We ran r2SCAN, corrected for spin-orbit coupling on L21 Ni₂HfGa and found that its ΔE_f is -0.56 eV per atom. When γ-CuI in F-43m is calculated with DFT (r2SCAN), the ΔE_f is -0.18 eV per atom. Measurements on it find a formation enthalpy of -67.8 kJ/mol (marshite, 298 K). We ran DFT-PBE on hexagonal Ti₅Si₃ and found that its ΔE_f is -0.77 eV per atom. Experimentally, it has a formation enthalpy of -577.8 kJ/mol (hexagonal). When beta-Ga2O3 in C2/m is calculated with vdW-DF-cx, the ΔE_f is -1.95 eV per atom. As measured, it has a formation enthalpy of -260.3 kcal/mol (β, 298 K). We ran BLYP on Ba4Ge3S9Cl2 in P63 and found that its ΔE_f is -1.45 eV per atom. We ran SCAN on rhombohedral WCl₆ in R3̄, No. 148 and found that its ΔE_f is -1.03 eV per atom. In the lab, it shows a formation enthalpy of -142 kcal/mol (298 K). When perovskite BaZrS₃ in Pnma, No. 62 is calculated with revPBE, the ΔE_f is -1.79 eV per atom. We ran r2SCANh on orthorhombic Ag₂VI₃O₁₁ in Pbca, No. 61 and found that its ΔE_f is -0.71 eV per atom. When monoclinic Ga₄SnSe₇ in Pc, No. 7 is calculated with BLYP, the ΔE_f is -0.59 eV per atom. We ran revPBE+D3 on full-Heusler Ru₂HfSn and found that its ΔE_f is -0.67 eV per atom. We ran PBE+D3 on monoclinic ZnWO₄ in P2/c, No. 13 and found that its ΔE_f is -1.94 eV per atom. As measured, it has a formation enthalpy of -1231 kJ/mol, or -2.126 eV/atom (298 K, Kubaschewski's thermochemical tables). When B2 YRh in Pm-3m is calculated with optB86b-vdW, the ΔE_f is -0.86 eV per atom. In experiments on it, the formation enthalpy is -152 kJ/mol (298 K, high temperature calorimetry). We ran B3LYP on cubic EuF₂ in Fm3̄m, No. 225 and found that its ΔE_f is -4.14 eV per atom. As measured, it has a formation enthalpy of -1188 kJ/mol (298 K, Knudsen effusion with gas dissociation energy). We ran r2SCAN+D3 on orthorhombic Cs₂AgVS₄ in Fddd, No. 70 and found that its ΔE_f is -1.15 eV per atom. We ran optB88-vdW on Rb2CuVS4 in Fddd and found that its ΔE_f is -1.16 eV per atom. We ran rev-vdW-DF2 on α-V₂O₅ in Pmmn, No. 59 and found that its ΔE_f is -2.40 eV per atom. Experimentally, V2O5 (Pmmn) has a formation enthalpy of -373 kcal/mol (298 K).